Calculated properties

rhombohedral Cd4MgS2Se3 (R3m, #160) | HSE | E_form -0.91 eV/atom
HfSnS2Se2 (Cm) | DFT-LDA (remark: doubtful: it includes the strain energy of another functional's geometry) | E_form -0.90 eV/atom
hexagonal GaNiV4C2 (P-6m2, #187) | HSE | theoretical E_gap 0.00 eV
monoclinic HgZn2AsI3 (Pm, #6) | GGA-PBEsol (remark: without LO-TO splitting) | maximum zone-center phonon frequency (no LO-TO splitting) 257 1/cm
orthorhombic CuGeTe (Pmn21, #31) | WC | E_form 0.04 eV/atom
tetragonal MgIr3V2 (P4/mmm, #123) | r²SCAN | density ρ 13.74 g/cm^3 | average nearest-neighbor distance 2.611 angstrom | a-axis lattice constant 2.838 angstrom | c-axis length 10.55 angstrom | ⟨dNN⟩ (Mg site, 12-fold coordination) 2.798 angstrom
trigonal TaHf2Se4Te2 (P3m1, #156), [1-100] axis strained uniaxially by -0.5% | vdW-DF-cx | theoretical E_gap 0.00 eV
rhombohedral ZnCaBr2 (R-3m, #166) | PET-OMat-S (machine-learned potential) | Voigt–Reuss–Hill shear modulus 2.47 GPa | E_Hill 6.27 GPa | elastic stiffness constant C11 20.44 GPa | elastic stiffness constant C12 4.41 GPa | elastic stiffness constant C13 1.05 GPa | elastic stiffness constant C33 3.05 GPa
Sr2Ga3Al5 (P-4m2) | HSE (remark: doubtful: it includes the strain energy of another functional's geometry) | E_form -0.34 eV/atom
cubic CdMg3S4 (P-43m, #215), uniaxial strain ∥ [001]: -2.25%, transverse dimensions constant | HSEsol | theoretical lowest direct band-gap energy E_dir 3.782 eV | strain-induced change in total energy 3.043 meV/atom | σ (uniaxial, tension positive) -1.756 GPa
Rb2CuBi (Cmcm) | GGA-PBEsol | cell volume per atom 36.7 A^3/atom
B1 indium nitride, [110] axis strained uniaxially by +3% | GFN1-xTB (tight binding) | strain-induced change in total energy 6.059 meV/atom | σ (uniaxial, tension positive) 4.285 GPa
Cs2MgCl4 (I4/mmm) | HSE | theoretical E_gap 6.19 eV
cubic CuInSb (F-43m, #216) | GGA-PBEsol (remark: doubtful: two programs disagree under PBEsol) | intrinsic resistivity at 300 K 10.9 micro-ohm cm
orthorhombic MoTiN2 (Pnnm, #58) | PET-MAD-S 1.6 (machine-learned potential) | cell volume per atom 9.9 A^3/atom
trigonal ZnCd7Se8 (P3m1, #156) | GGA-PBEsol | compression modulus 53 GPa
orthorhombic AlMnF5 (Immm, #71), biaxially strained by +1.6% in the (100) plane | DD-r2SCANH | net magnetic moment μ 0.71 μB per atom
trigonal Ti6N (P-31m, #162), biaxially strained by +0.5% in the (0001) plane | PET-OMat-S (machine-learned potential) | strain-induced change in total energy 0.586 meV/atom | average in-plane stress (tensile positive) 1.191 GPa
ZrPt2S2Te4 (P3m1), +0.75% biaxial strain in the (0001) plane | r2SCAN+rVV10+SOC | D(E) averaged from about 0.2 eV below to about 0.2 eV above EF 0.422 states/eV per atom | strain-induced change in total energy 1.142 meV/atom | average in-plane stress (tensile positive) 0.942 GPa
tetragonal W2ZnCaO8 (I-4, #82) | r²SCAN | effective mass of electrons 1.03 m_e
SnO2 (C2/m) | r²SCAN | cell volume per atom 14.0 A^3/atom; vs lab value: SnO2 (P42/mnm): volume = 11.91 Å³/atom (diffraction)
tetragonal Al2TeSe4 (I4/m, #87) | GGA-PBEsol | transverse elastic wave velocity in the polycrystal 2.164 km s⁻¹ | θD from elastic constants 241.7 K
SrCa3Ge2O8 (Pm) | r2SCAN0 | theoretical E_gap 5.68 eV
triclinic CdZn3Be2Se2S2Te2 (P1, #1) | DFT-LDA (remark: doubtful) | mh* (harmonic average over directions) 0.521 m_e
monoclinic Hg4SeTe3 (Pm, #6) | HSE | theoretical E_gap 0.00 eV
tetragonal Zn4MgSe5 (I-4m2, #119), biaxially strained by -3% in the (001) plane | r²SCAN | strain component in the direction normal to (001) 3.463 %
rhombohedral Zn3Mg2SSe4 (R3m, #160), biaxially strained by +0.8% in the (10-10) plane | PBE0 | theoretical lowest direct band-gap energy E_dir 3.212 eV | strain-induced change in total energy 0.952 meV/atom | average in-plane stress (tensile positive) 0.802 GPa
monoclinic InKS (P21/m, #11), biaxially strained by +2% in the (001) plane | r²SCAN | a-axis lattice constant 6.238 angstrom | lattice constant b 4.514 angstrom | c-axis length 7.347 angstrom | density ρ 3.287 g/cm^3 | average nearest-neighbor distance 2.830 angstrom | shortest In–neighbor distance in the first coordination shell 2.634 angstrom
Ca3SeC3 (P-6m2) | r²SCAN | cell volume per atom 19.0 A^3/atom
Y2RuP (Amm2) | GGA-PBEsol | lowest zone-center optical phonon frequency (negative if imaginary) 98.16 1/cm | electron-phonon interaction constant lambda 0.537 | electronic MFP λe (T = 300 K) 3.719 nm
monoclinic Mg5CaSe6 (C2/m, #12), biaxially strained by +0.5% in the (100) plane | r2SCAN+rVV10 | cell volume per atom 21.4 A^3/atom
Au4GeBi2S (I-42m), on the lattice of In4GeBi2S | r²SCAN | theoretical E_gap 0.00 eV